First-principles data

## ZnCdMg2O4 (#99)
GLLB-SC results
calculated lowest direct band-gap energy E_dir: 2.837 eV

## Ga2BAs3(100) slab (#44), 5.7-Å-thick slab
revPBE+D3(BJ) results
calculated lowest direct band-gap energy E_dir: 0.562 eV

## Al2GeSiO7 (Cm), (010) surface, 7.8 Å film
HSE06@PBE results
calculated lowest direct band-gap energy E_dir: 4.818 eV

## arsenopyrite (FeAsS)
HSE results
calculated lowest direct band-gap energy E_dir: 1.754 eV
measured: band gap = 0.78 eV

## HfZrO4, (010) film, about 10 Å thick (on the ordered crystal's own axes), with S for the outermost O
HSE06@PBE results
calculated lowest direct band-gap energy E_dir: 3.832 eV

## SnMg2S3(010) slab (#71), 5.5-Å-thick slab
optB86b-vdW results
calculated lowest direct band-gap energy E_dir: 2.340 eV

## InGaP2 (P3m1)
HSE06@PBE results
calculated lowest direct band-gap energy E_dir: 1.209 eV
measured: InGaP2 (alloy, F-43m): band gap = 1.9 eV (295 K)

## InAlP2 (R3m)
HSE results
calculated lowest direct band-gap energy E_dir: 2.270 eV
measured: In0.5Al0.5P (zincblende random alloy, F-43m): smallest direct gap = 2.6 eV (film, low-temperature optical absorption)